Calculations on NaAgBaFeV2O8 [P3m1, no. 156] (+2% (0001) biaxial strain, out-of-plane dimension fixed) with r2SCAN yield an elastic strain energy of 6.990 meV/atom and a ⟨σ∥⟩ (tension positive) of 4.546 GPa.
Calculations on Co9AgSn2 [P-3m1] with MACE-MPA-0 (machine-learned potential) yield a Hill shear modulus of 29.87 GPa, an isotropic Young's modulus in the Voigt–Reuss–Hill (VRH) scheme of 84.74 GPa, a c11 of 257.0 GPa, a c12 of 142.5 GPa, a c13 of 122.7 GPa and a c33 of 267.5 GPa.
With SevenNet-l3i5+D3(BJ) (machine-learned potential), we obtain for C20H12F2N4O4 [Cc, no. 9] (remark: without LO-TO splitting) a highest optical phonon frequency at Γ of 3204 cm⁻¹.
Experiment gives TeO2 (Pbca) at ambient pressure a volume of 15.36 Å³/atom (diffraction). Calculations on beta-tellurium dioxide (under an applied pressure of 6 GPa) with HSE06+D3 yield an average volume per atom of 14 Å³ per atom.
As measured, unstrained SiC (4H, P63mc) has a band gap of 3.3 eV (indirect). Calculations on 4H-silicon carbide [P63mc, no. 186] (shear strain of +2.4% between the [1-100] and [0001] directions) with DD-r²SCANH yield a computed bandgap energy of 3.3 eV.
With HSE06+D3, we obtain for HgBrI [Cmc21, no. 36] a longest center-to-vertex distance in the I coordination polyhedron of 2.617 Å.
With HSE06, we obtain for CaK2Se2 [P-3m1, no. 164] a CBM effective mass of 0.27 m_e.
With PBEsol, we obtain for GaAlBi2 [Aem2] an E_form of 0.1 eV atom⁻¹.
Measurements on C4H8I4Sn (P-421c) at ambient pressure find a = 9.402, c = 7.405 Å (298 K, diffraction). With r²SCAN+D3(BJ), we obtain for C4H8I4Sn [P-421c, no. 114] (under an applied pressure of 1.5 GPa) an a-axis lattice constant of 9.005 Å, a c of 7.080 Å, a crystal density of 3.947 g/cm3, an avg. NN distance rNN of 1.397 Å, a minimum first-shell coordination distance d_min of H of 1.085 Å and a longest center-to-vertex distance in the H coordination polyhedron of 1.085 Å.
Calculations on Pb2HgSnTeSe3 [Pm, no. 6] (under an applied pressure of 1.5 GPa) with HSE06 yield a computed bandgap energy of 0.0 eV.
Experiment gives unstrained NbCrN (P4/nmm) a volume of 11.36 Å³/atom (diffraction). Calculations on Z phase (NbCrN) ([110] axis strained uniaxially by +1%) with MACE-MPA-0 (machine-learned potential) yield an average volume per atom of 11 Å³ per atom.
Calculations on Zr2Ag [I4/mmm] with SCAN yield a computed bandgap energy of 0.0 eV.